Simulation summary

Compound, Space group, System, Functional, Volume [Å³ per atom], experiment
tetragonal BaBi2Re, I-4m2, -, PBE, 30.8, -
PdAu2In3, P3m1, -, PBEsol, 20.9, -
sulvanite-type Cu3Se4V, -, -, MACE-MPA-0+D3(BJ) (machine-learned potential), 20.7, -
monoclinic C4N4Nb7Ta, C2, "biaxial ε∥ = +2.4%, (001) plane", MACE-MPA-0 (machine-learned potential), 11.5, -
orthorhombic P2Zr, Pnma, -, MACE-MPA-0 (machine-learned potential), 16.2, volume = 16.69 Å³/atom (diffraction)
tetragonal Al2PtRh, P4/mmm, "biaxial ε∥ = -2.25%, (001) plane", r2SCAN, 13.8, -
4H-Si, -, -, r2SCAN, 20.1, Si (Fd-3m): volume = 20.02 Å³/atom (diffraction)
monoclinic Ge5N8Si, Pm, -, PBEsol, 12.2, -
monoclinic Ge2IrNi3Si2, Pm, "biaxial ε∥ = +1%, (001) plane", MACE-MPA-0 (machine-learned potential), 13.7, -
rhombohedral C2NbSc, R-3m, "biaxial ε∥ = +0.5%, (0001) plane", MACE-MPA-0 (machine-learned potential), 12.1, -
TiSiC2, P63mc, -, LDA, 11.3, -
TiSi2O6, C222, +1.2% biaxial strain in the (100) plane, LDA, 15.6, -
monoclinic KLaS4Si, P2_1/m, -, PET-OMat-S (machine-learned potential), 26.8, -
rock-salt AgCl, -, -, PET-MAD-S 1.6+D3(BJ) (machine-learned potential), 20.9, volume = 21.33 Å³/atom (diffraction)
cubic CuMoTi, F-43m, -, WC, 17.3, -
trigonal CCdSSi, P3m1, -, PBEsol, 18.0, -
AlF3, Pm-3m, started as R32, PET-OMat-S (machine-learned potential), 12.0, AlF3 (R-3c): volume = 10.90 Å³/atom (diffraction)
tetragonal CsO2, I4/mmm, at 1.5 GPa, PET-OMAD-S (machine-learned potential), 21.0, CsO2 (I4/mmm) at ambient pressure: volume = 24.55 Å³/atom (diffraction)
orthorhombic NiSi, Pmmn, uniaxially strained by -3% along [001], MS2, 11.1, unstrained NiSi (Pnma): volume = 12.09 Å³/atom (diffraction)
monoclinic GeMg2N4Si, Pc, -, SevenNet-0 (machine-learned potential), 11.4, -
rhombohedral CdPbSe2, R-3m, -, SevenNet-0 (machine-learned potential), 26.7, -
HfZrSSe3, P3m1, +1.5% biaxial strain in the (0001) plane, PBE+D3(BJ), 24.2, -
rhombohedral CaO2Zn, R3m, "R3m chemical order, 38% hetero-pairs", r2SCAN, 11.6, -
alpha-SnCN2H5I3, Amm2, -, PBE+D3, 21.0, "volume = 21.13 Å³/atom (340 K, diffraction)"